Computed values

| crystal | space group | case | theory | remark | calculated VBM–CBM gap [eV] | experimental value |
|---|---|---|---|---|---|---|
| triclinic HfGeSi2N4O2 | #1 | - | HSE06@PBE | - | 5.1 | - |
| KInOS | Pmm2 | - | WC | doubtful: the gap is so narrow that the bands may be crossed or inverted | 0.1 | - |
| tetragonal In2GaP3 | #119 | -3% isotropic strain within the (110) plane | GW (G₀W₀@PBE) | - | 1.5 | - |
| HfTiO4 | I41/amd | - | HSE03 | - | 5.0 | HfTiO4 (orthorhombic, Pbcn): optical gap = 3.42 eV (film, annealed, indirect allowed transition, XPS Hf:Ti 0.38:0.62, optical absorption) |
| CuPt-ordered GaAlAs2 | R3m | - | HSE06@PBE | - | 1.4 | - |
| tetragonal ordered In0.5Sc0.5N | #123 | at the lattice parameters of YScN2 | HSE03 | - | 0.9 | - |
| trigonal In3GaAl2N6 | #156 | +1% isotropic strain within the (10-10) plane | HSE06@PBE | - | 1.1 | - |
| hexagonal BeLu2P2S | #187 | - | HSE06 | - | 1.6 | - |
| monoclinic ordered Ge0.3Si0.7 | #8 | +2% equibiaxial strain in (100), other strain components zero | PBE0@PBE | - | 1.6 | Ge0.3Si0.7 (alloy, amorphous): optical gap = 1.55 eV (film, hydrogenated (a-Si1-xGex:H), glow discharge) |
| orthorhombic GaScAl2O6 | #44 | - | r²SCAN | - | 3.3 | - |
| orthorhombic SnGe2SiO8 | #44 | under 8 GPa pressure | LDA | - | 2.4 | - |
| MnFeCo3Pt3 | P4mm | - | PBEsol | - | 0.0 | - |
| marcasite-type FeSe2 | - | uniaxial [010] strain of +1.2% | LDA | doubtful: the k-points may have missed a band edge, or a crossing of bands | 0.3 | unstrained FeSe2 (Pnnm): band gap = 0.9 eV |
| monoclinic ordered W0.5Mo0.5S2 | #8 | - | r2SCAN+D3(BJ) | - | 1.1 | W0.5Mo0.5S2 (alloy, P63/mmc): band gap = 1.4 eV (photoluminescence at ambient conditions) |
| cubic CaTiO3 | #221 | - | PBE | - | 2.0 | CaTiO3 (perovskite, Pnma): band gap = 3.56 eV |
| Fe5CoB6 | Amm2 | +2.4% biaxial strain in the (100) plane | PBE | - | 0.0 | - |
| rhombohedral MnSe | #166 | - | PBE | - | 0.6 | MnSe (NaCl type, Fm-3m): band gap = 2.5 eV |
| Ga3PAsSb | Imm2 | - | GW (G₀W₀@PBEsol) | - | 1.1 | - |
| monoclinic TaNO | #12 | uniaxial [010] strain of -1.5% | PBE | - | 2.3 | unstrained TaNO (C2/m): band gap = 2.03 eV (powder, optical) |
| rhombohedral Nb2Ge3C5 | #160 | at the lattice parameters of Nb2Si3C5 | LAK | - | 0.0 | - |
| zinc-blende TaN | F-43m | - | optB86b-vdW | - | 0.0 | TaN (ε, hexagonal, P-62m): band gap = 0 eV (a metal, no gap) |
| tetragonal TaTiRu2 | #123 | - | PBEsol | - | 0.0 | - |
| tetragonal BaLaBi | #139 | - | LAK | - | 0.0 | - |
| tetragonal GeZr3O8 | #139 | - | HSE06 | doubtful: the step to a band edge, which was taken from another method's bands, may not hold here | 1.1 | - |
| defect chalcopyrite CdGa2S4 | - | uniaxial [100] strain of -3% | PBEsol | - | 2.0 | unstrained CdGa2S4 (I-4): band gap = 3.44 eV (single crystal, photoelectric measurements) |
| Sn3Si | P3m1 | -1% biaxial strain in the (0001) plane | HSE03 | doubtful: the step to a band edge, which was taken from another method's bands, may not hold here | 0.2 | - |
| GeS | - | ultrathin sheet | PBE+SOC | doubtful: it relaxed to a cell whose proportions differ from the given one's by over 8% | 1.7 | - |
| WSeS | - | sheet | HSEsol | - | 2.4 | - |
| orthorhombic CaBaHf2O6 | #38 | at the lattice parameters of CaPbHf2O6 | PBE | - | 3.7 | - |
| Rb2NiTe2 | Immm | - | PBE0 | - | 2.0 | - |
| ordered In0.5Ga0.5Te | - | ultrathin sheet | PBE | - | 1.2 | - |
| orthorhombic GeSi2O6 | #21 | uniaxial [001] strain of -1% | PBE0@PBE | - | 7.0 | - |